Simulation summary

Crystal  Space group  Case  expt.  Method  Remark  Result
SrTi2GeO6  P4/mmm  at 2 GPa  -  B3LYP  -  calculated E_gap 3.72 eV
BaSnO3  Imma  -  BaSnO3 (perovskite type, Pm-3m): density = 7.232 g/cm³ (X-ray cell volume)  PBEsol  -  lattice constant a 5.838 angstrom; lattice parameter b 8.255 angstrom; cell parameter along the c axis 5.842 angstrom; mass density 7.172 g/cm³; average distance from each atom to its closest neighbor 2.221 angstrom; min. Sn–1NN distance 2.065 angstrom
InBGe  P6_3/mmc  -  -  PET-OMAD-S (machine-learned potential)  -  single-crystal elastic constant C44 2.94 GPa; ν (Hill average) 0.355
Zr4Co7Ge6  Im-3m  +2.4% equibiaxial strain in (111)  -  PBE  -  lattice constant a 7.974 angstrom; mass density 7.954 g/cm³; average distance from each atom to its closest neighbor 2.525 angstrom; min. Co–1NN distance 2.430 angstrom; distance from cobalt to the furthest atom in its first coordination sphere 2.552 angstrom; (111) out-of-plane strain -1.316 %
SiGe  R-3m  -  -  PBE  -  mean atomic volume 22.0 Å3/atom
Ag3SbO3  R3c  -  -  PBE+D3  doubtful  electron effective mass m* 1.30 m0
Bi8Se3S  P3m1  -  -  LDA  doubtful: it includes the strain energy of another functional's geometry  formation enthalpy -0.21 eV atom⁻¹
LaTiAsO6  P312  -  -  PBE  -  total (electronic + ionic) dielectric constant 23.9
WReTe4  P-6m2  at 6 gigapascals  -  r2SCAN  -  DOS within ~0.2 eV of EF 0.536 states/eV per atom
ZrS2  P21/c  -  -  PET-MAD-S 1.6+D3(BJ) (machine-learned potential)  -  mean atomic volume 20.5 Å3/atom
BiIn2SbTe6  -  two-dimensional structure, uniaxial strain of -2% parallel to the shortest primitive vector  -  PBEsol  -  calculated E_gap 0.19 eV
cubic GaN  -  -2.4% equibiaxial strain in (001)  unstrained GaN (P63mc): volume = 11.52 Å³/atom (diffraction)  PBE+D3(BJ)-ATM  -  mean atomic volume 11.3 Å3/atom
NdNiP  P6_3/mmc  -  -  PBE  -  mean atomic volume 18.4 Å3/atom
Fe3Pt2Ni3  P4mm  -  -  EAM (force field)  -  mean atomic volume 11.6 Å3/atom
Ga4AlAs3Sb2  Cm  +1.6% equibiaxial strain in (001)  -  SevenNet-l3i5 (machine-learned potential)  -  mean atomic volume 26.5 Å3/atom
SnGe3O7  C2  -  -  r2SCAN  -  electron effective mass m* 0.87 m0
HfSTe  -  two-dimensional structure, under an in-plane biaxial strain of +1%  -  PBE  -  CBM depth below vacuum 4.60 eV
Sb3As  R-3m  -1.5% equibiaxial strain in (0001)  -  PBE  doubtful  energy relative to the unstrained structure 4.006 meV/atom
cubic NbN  -  at 3 gigapascals  NbN (Fm-3m) at ambient pressure: volume = 10.50 Å³/atom (diffraction)  PBEsol  -  mean atomic volume 10.4 Å3/atom
rhombohedral LiNbO3  R3c  relaxed from R3c  smallest direct gap = 4.12 eV (optical absorption)  HSE06@PBE  -  calculated minimum direct band gap 5.484 eV
ZrNbMoN3  P2_1/m  under uniaxial strain of +2% in the [001] direction  -  PBEsol  -  distance from nitrogen to the furthest atom in its first coordination sphere 2.250 angstrom; avg. transverse strain εT -0.483 %
LaBi2  Cmce  +1% equibiaxial strain in (010)  -  PBEsol  doubtful  DOS within ~0.4 eV of EF 0.451 states/eV per atom
Sn3ZnO4  Cmmm  -  -  PBEsol  -  DOS within ~0.2 eV of EF 0.259 states/eV per atom
La2CuS4  I4/mmm  -  -  SevenNet-0 (machine-learned potential)  -  GH 26.33 GPa; E_VRH 71.76 GPa; single-crystal elastic constant C11 153.9 GPa; single-crystal elastic constant C12 49.81 GPa; single-crystal elastic constant C13 58.41 GPa; single-crystal elastic constant C33 142.6 GPa
PdO  F-43m  -  PdO (P42/mmc): optical gap = 0.6 eV (298 K, diffuse reflectance)  PBE  -  calculated E_gap 0.00 eV
FeSe  Cmme  at 1 gigapascals  -  LDA  -  calculated E_gap 0.00 eV
Mg2Sn2S3Se  Cm  -  -  PBEsol  -  electron effective mass m* 0.35 m0
Al3NPAs  P3m1  -1.6% biaxial strain in the (0001) plane  -  HSE06  -  calculated E_gap 0.00 eV
LiAuO  I4/mmm  -  -  HSE06  -  calculated E_gap 1.90 eV
PtS2  Pa-3  -  PtS2 (P-3m1): formation enthalpy = -108.8 kJ/mol  SevenNet-0 (machine-learned potential)  doubtful: it includes the strain energy of another functional's geometry  formation enthalpy -0.23 eV atom⁻¹
SnNBr  -  two-dimensional structure  -  HSE06@PBE  -  calculated E_gap 2.20 eV
beta-Ge3N4  P6_3/m  -  Ge3N4 (phase not stated): formation enthalpy = -15.1 kcal/mol (298 K)  LDA  doubtful: it includes the strain energy of another functional's geometry  formation enthalpy -0.46 eV atom⁻¹